First-principles data

| Formula | Symmetry | System | Theory | Remark | Result | lab value |
|---|---|---|---|---|---|---|
| Ga2AlNP2 | Imm2 | -2% biaxial strain in the (001) plane | r2SCAN | - | energy relative to the unstrained structure 7.798 meV/atom; avg. in-plane stress (+ = tension) -3.802 GPa | - |
| orthorhombic TiPtPd2 | Cmcm | - | EAM (force field) | - | lowest ω_opt(Γ) (< 0 if imaginary) 66.27 1/cm | - |
| tetragonal Ti2RuZn | P4/mmm | - | HSE06 | - | lowest ω_opt(Γ) (< 0 if imaginary) 158.2 1/cm | - |
| monoclinic Ag2ScGaSe2Te2 | C2 | - | r2SCAN | - | volume per atom 29 Å³ per atom | - |
| cubic Co3Ni | Pm-3m | P = 1.5 GPa | HISS | - | computed band-gap energy 0.0 eV | - |
| pyrite-type GeN2 | - | - | HSE06 | - | computed Eg^dir 4.397 eV | - |
| monoclinic Ca2VAsO7 | Cm | +1% [100] uniaxial strain | mBEEF | - | volume per atom 15 Å³ per atom | - |
| tetragonal TiRhCu2 | I4/mmm | - | OFR2 | - | volume per atom 13 Å³ per atom | - |
| tetragonal CrSn2 | I4/mmm | - | HSE06 | - | volume per atom 18 Å³ per atom | CrSn2 (Fddd): volume 19.60 Å³/atom (diffraction) |
| monoclinic In2PbBr2I2 | C2/m | biaxial ε∥ = +0.8%, (100) plane | HSE06 | - | computed band-gap energy 2.1 eV | - |
| tetragonal ordered Cs0.5K1.5S | P-4m2 | - | GAM | - | Debye temperature ΘD from the average sound velocity 165.9 K | - |
| In5GaN5As | P3m1 | - | MACE-MPA-0 (machine-learned potential) | without LO-TO splitting | highest optical phonon frequency at Γ 585 1/cm | - |
| rhombohedral ordered Si0.5Ge0.25Sn0.25 | R3m | P = 4 GPa | PBEsol | - | volume per atom 23 Å³ per atom | - |
| wurtzite magnesium selenide | - | +1.5% [11-20] uniaxial strain | PBEsol | - | volume per atom 26 Å³ per atom | - |
| tetragonal zircon bismuth vanadate | I41/amd | under biaxial strain of +1.6% in the (001) plane, other dimensions fixed | HISS | - | computed band-gap energy 4.4 eV | - |
| MoRu2Ni2 | I4mm | - | WC | - | DOS within ~0.2 eV of EF 1.181 states/eV per atom | - |
| tetragonal zirconium silicate (ZrSiO4) | I41/amd | under biaxial strain of +4.5% in the (110) plane, other dimensions fixed | PBEsol | - | energy relative to the unstrained structure 65.55 meV/atom; avg. in-plane stress (+ = tension) 19.49 GPa | - |
| tetragonal BaPt2B2C | I4/mmm | - | LDA | - | volume per atom 14 Å³ per atom | - |
| tetragonal LaRu2Si2N | I4/mmm | - | HSE12s | - | computed band-gap energy 0.0 eV | - |
| Cu2In2S3Te | C2 | - | HSE06 | - | me* 0.13 m_e | - |
| rhombohedral BaPt3 | R-3m | -1.5% [11-20] uniaxial strain | r2SCAN | without LO-TO splitting | highest optical phonon frequency at Γ 176 1/cm | - |
| trigonal HgZn3Se3Te | P3m1 | - | Stillinger-Weber (force field) | without LO-TO splitting | highest optical phonon frequency at Γ 326 1/cm | - |
| tetragonal MgAu2Ga | P4/mmm | - | PET-OMat-S (machine-learned potential) | - | Hill shear modulus 14.72 GPa; E_VRH 41.73 GPa; C11 115.5 GPa; C12 56.02 GPa; C13 78.91 GPa; C33 103.0 GPa | - |
| CsRb2InI6 | R3 | - | PET-MAD-S 1.6+D3(BJ) (machine-learned potential) | - | volume per atom 49 Å³ per atom | - |
| tetragonal VCr7 | I4/mmm | - | PBEsol | - | DOS within ~0.2 eV of EF 0.599 states/eV per atom; Hill shear modulus 126.0 GPa; E_VRH 327.5 GPa; C11 429.7 GPa; C12 241.0 GPa; C13 147.6 GPa | - |
| monoclinic ordered Sr0.5Ca0.5I2 | P2/m | biaxial ε∥ = +2%, (100) plane | HSE06+D3 | - | computed band-gap energy 4.7 eV | - |
| tetragonal TiMoCu | P4/nmm | biaxial ε∥ = -1.5%, (100) plane | LAK | - | DOS within ~0.2 eV of EF 0.462 states/eV per atom | - |
| tetragonal TiRuAl5 | P4/mmm | - | PET-OMAD-S (machine-learned potential) | - | bulk modulus B0 113 GPa | - |
| CdO | P63/mmc | - | PET-OMAD-S (machine-learned potential) | - | Hill shear modulus 23.17 GPa; E_VRH 65.17 GPa; energy relative to the rock-salt phase 30.34 meV/atom; Hill-averaged Poisson ratio 0.406; isotropic aggregate VP 4.579 km s⁻¹; S-wave velocity of the polycrystalline material 1.820 km s⁻¹ | - |
| SrBaBr2 | R-3m | on the lattice of SrCaBr2 | LDA | without LO-TO splitting | highest optical phonon frequency at Γ 211 1/cm | - |
| TaCo | Pm-3m | on the lattice of VCo | HSEsol | - | computed band-gap energy 0.0 eV | - |
| Cd3Zn3S2Se4 | P3m1 | - | r2SCAN+rVV10 | - | me* 0.13 m_e | - |